Calculated properties

CoPd2Al3 in P4/mmm was studied in r2SCAN+rVV10, where its volume equals 13 Å3/atom.
delafossite LaCuO2 in R-3m ((0001) plane strained biaxially by -2.4%) was studied in GGA-PBEsol, where its volume equals 17 Å3/atom. As measured, unstrained LaCuO2 (R-3m) has a volume of 18.10 Å³/atom (diffraction).
Within AM05, B8 magnesium telluride ((0001) plane strained biaxially by +1.5%) is found to have a volume of 26 Å3/atom. In the lab, unstrained MgTe (P63mc) shows a volume of 33.00 Å³/atom (diffraction).
AgCuHgSiS4 in I-4 was studied in PBEsol+D3, where its volume equals 20 Å3/atom.
AlGe in Cm was studied in r²SCAN, where its volume equals 21 Å3/atom.
Sc2GaN3 in I4/mmm was studied in MACE-MPA-0+D3(BJ) (machine-learned potential), where its volume equals 11 Å3/atom.
HfZrTiSeS5 in Cm was studied in HSE06+D3(BJ), where its volume equals 21 Å3/atom.
silver aluminium oxide in P63/mmc was studied in PET-OMAD-S (machine-learned potential), where its volume equals 11 Å3/atom. When it is measured, the volume is 11.09 Å³/atom (diffraction).
GeSi6C in P3m1 was studied in SG4, where its volume equals 18 Å3/atom.
Within r²SCAN, NbAu3 in P4/nmm is found to have a volume of 18 Å3/atom.
SnC2N4 in Pn-3m was studied in r²SCAN, where its volume equals 28 Å3/atom.
Within r²SCAN, ordered In0.8Ga0.2As0.8Sb0.2 in I-4m2 is found to have a volume of 29 Å3/atom.
Rb2LiAlF6 in P-3m1 (-2% biaxial strain in the (11-20) plane) was studied in r²SCAN, where its volume equals 14 Å3/atom.
Within GGA-PBEsol, burnt lime (under uniaxial strain of -1.6% in the [110] direction) is found to have a volume of 13 Å3/atom. Measurements on unstrained CaO (Fm-3m) find a volume of 13.92 Å³/atom (298 K, diffraction).
NbAlN2 in P3m1 was studied in MS-PBEl, where its volume equals 12 Å3/atom.
ordered Ga0.2Al0.8P0.4As0.6 in I-4m2 (under uniaxial strain of -0.75% in the [110] direction) was studied in GFN1-xTB (tight binding), where its volume equals 22 Å3/atom.
PdNb2S4Se2 in C2/m (under uniaxial strain of -1% in the [010] direction) was studied in r2SCAN+D3(BJ), where its volume equals 20 Å3/atom.
VW in Pm-3m was studied in HSE, where its volume equals 14 Å3/atom.
Within HSEsol, chalcopyrite zinc silicon diphosphide in I-42d is found to have a volume of 19 Å3/atom.
Be2SeTe in I-42d was studied in r²SCAN, where its volume equals 20 Å3/atom.
Co3Si2 in R-3m was studied in r²SCAN, where its volume equals 12 Å3/atom.
Within GGA-PBEsol, MgNiIn in I4mm is found to have a volume of 16 Å3/atom.
Within r2SCAN+SOC, Mg6Au2Pd in P-3m1 is found to have a volume of 18 Å3/atom.
ordered Ir3Si0.5Ge0.5 in I-42m (under uniaxial strain of +0.75% in the [001] direction) was studied in HSE, where its volume equals 14 Å3/atom.
Within SevenNet-0 (machine-learned potential), Sr8RuIr3 in Pm-3m (-1% uniaxial strain along [111]) is found to have a volume of 33 Å3/atom.
AuGaSe2 in P-4m2 was studied in GGA-PBEsol, where its volume equals 24 Å3/atom.
LiZn2AlSe4 in I-42m was studied in HISS, where its volume equals 23 Å3/atom.
Within PBEsol+D3(BJ), ordered Sr0.5Ca1.5GeO4 in Pm is found to have a volume of 12 Å3/atom.
Cu2Ag5 in C2/m was studied in PET-OMat-S (machine-learned potential), where its volume equals 16 Å3/atom.
SnGe4 in R3m was studied in HSE, where its volume equals 25 Å3/atom.
Within r²SCAN, LiSc2TaO6 in R3 is found to have a volume of 12 Å3/atom.
Within TPSS, L11 PtCu in R-3m (at 6 GPa) is found to have a volume of 13 Å3/atom.